Calculated properties

| Formula | Space group | Case | Theory | Remark | Result | lab value |
|---|---|---|---|---|---|---|
| PbCdSSe | #160 | - | r²SCAN | doubtful: it includes the strain energy of another functional's geometry | formation energy -0.66 eV per atom | - |
| alpha-Ta2C | P-3m1 | - | PET-MAD-S 1.6 (machine-learned potential) | - | volume 13.8 Å³ per atom | volume 13.77 Å³/atom (293 K, diffraction) |
| pyrochlore lutetium pyrogermanate | #227 | - | GGA-PBEsol | - | shear modulus (Hill average) 123.6 GPa; Young's modulus (Hill average) 310.9 GPa; elastic constant C11 397.9 GPa; elastic constant C12 121.8 GPa; elastic constant C44 114.8 GPa | - |
| ThCr2Si2-type BaCo2As2 | #139 | collinear AFM, moments changing sign from one (001) plane to the next | LDA | - | calculated band gap 0.00 eV | BaCo2As2 (I4/mmm): band gap 0 eV (metallic, no gap) |
| HAuO2 | Pnma | at 10 GPa | GGA-PBE | - | enthalpy relative to the Pmn21 structure -95.57 meV/atom | - |
| In2CS | #156 | - | PBE+D3(BJ) | - | formation energy 0.20 eV per atom | - |
| MgCuTe2 | #156 | - | GGA-PBEsol | - | volume 28.5 Å³ per atom | - |
| PtAg3 | Pm-3m | - | AM05 | - | mean Fermi velocity 8.183 10⁵ m/s | - |
| Rh5B4 | #194 | at a pressure of 15 GPa | r²SCAN | - | density of states within about 0.4 eV of the Fermi level 0.294 states/eV per atom | - |
| Ta5NbN6 | #146 | at a pressure of 12 GPa | GGA-PBEsol | - | density of states within about 0.4 eV of the Fermi level 0.241 states/eV per atom | - |
| tetragonal barium titanate | - | (001) plane strained biaxially by -1% | LDA | - | calculated smallest direct gap 2.292 eV | unstrained BaTiO3 (tetragonal, P4mm): smallest direct gap 3.13 eV (single crystal, 298 K, from k^2 extrapolation, optical absorption edge) |
| FeCo2NiB2 | #8 | (010) plane strained biaxially by +2% | LAK | - | spin polarisation near the Fermi level -43.98 %; largest spin moment on one atom 2.708 μB | - |
| LiNbO3-type ZnTiO3 | R3c | - | GGA-PBEsol | - | volume 10.2 Å³ per atom | - |
| magnesium | #229 | - | PBE+D3(BJ) | doubtful | mean Fermi velocity 10.95 10⁵ m/s | - |
| Fe2Ga | #65 | - | GGA-PBE | doubtful: it includes the strain energy of another functional's geometry | formation energy 0.05 eV per atom | - |
| Sc2InGaO6 | P-3m1 | -0.75% uniaxial strain along [0001] | GGA-PBE | - | lowest optical phonon at the zone centre (negative if imaginary) 63.19 cm⁻¹; mean electronic relative permittivity 4.797; long-wavelength refractive index (mean over directions) 2.190 | - |
| LaAlO3 | Imma | - | GGA-PBEsol | - | lattice constant a 5.345 Å; lattice constant b 7.548 Å; lattice constant c 5.369 Å; density 6.559 g/cm³; mean distance to the nearest neighbour 2.012 Å; shortest distance from La to its first shell of neighbours 2.455 Å | LaAlO3 (pseudocubic perovskite, R-3c): density 6.51 g/cm³ (single crystal, 298 K) |
| YVS6 | - | nanosheet | GGA-PBEsol | not the ground state; doubtful | calculated band gap 0.00 eV | - |
| LuSeF | #166 | - | GGA-PBEsol | - | formation energy -2.76 eV per atom | - |
| VCr3C4 | Pmmm | - | GGA-PBEsol | - | net magnetic moment 0.33 μB per atom | - |
| ordered Ta0.5Nb0.5N | #44 | - | GGA-PBEsol | - | volume 10.6 Å³ per atom | - |
| ordered In1.5Ga0.5O3 | #146 | - | HSE06@PBE | - | calculated band gap 2.97 eV | - |
| Nb2S5 | #139 | at a pressure of 7.5 GPa | GFN1-xTB (tight binding) | - | volume 20.9 Å³ per atom | - |
| indium monosulfide | - | nanosheet, +1% in-plane biaxial strain | r²SCAN | - | electron affinity 3.62 eV | - |
| cubic HfO2 | Fm-3m | - | GW (G0W0 from PBE) | - | calculated smallest direct gap 5.525 eV | HfO2 (phase not stated): smallest direct gap 5.9 eV |
| Cu2ZnSnS3Se | C2 | - | SevenNet-l3i5+D3(BJ) (machine-learned potential) | - | shear modulus (Hill average) 20.61 GPa; Young's modulus (Hill average) 56.38 GPa; highest zone-centre vibration of the computed cell 324.7 cm⁻¹; energy relative to the P1 order with 50% unlike pairs 0.649 meV/atom; Poisson's ratio (Hill average) 0.368; longitudinal speed of sound in a polycrystal 4.457 km/s | - |
| YIn2AlN4 | I-4m2 | - | GGA-PBE | doubtful: it includes the strain energy of another functional's geometry | formation energy -0.44 eV per atom | - |
| Li2TiWO6 | #146 | - | RPBE | doubtful | mean electron effective mass 1.41 electron masses | - |
| BeFeNi2 | P4/mmm | +0.75% biaxial strain in the (001) plane | GGA-PBEsol | - | density of states within about 0.2 eV of the Fermi level 0.542 states/eV per atom; spin polarisation near the Fermi level -21.65 %; largest spin moment on one atom 2.630 μB | - |
| IrCo3Si4 | #146 | under biaxial strain of -3% in the (0001) plane, other dimensions fixed | GGA-PBE | - | calculated band gap 0.00 eV | - |
| Ga3N2P | #156 | (0001) plane strained biaxially by +1.2% | r²SCAN | - | density of states within about 0.4 eV of the Fermi level 0.037 states/eV per atom; energy relative to the unstrained cell 3.570 meV/atom; mean in-plane stress, positive in tension 3.374 GPa | - |
| MoReS3Se | #25 | - | rev-vdW-DF2 | - | longest distance from Se to its first shell of neighbours 2.555 Å | - |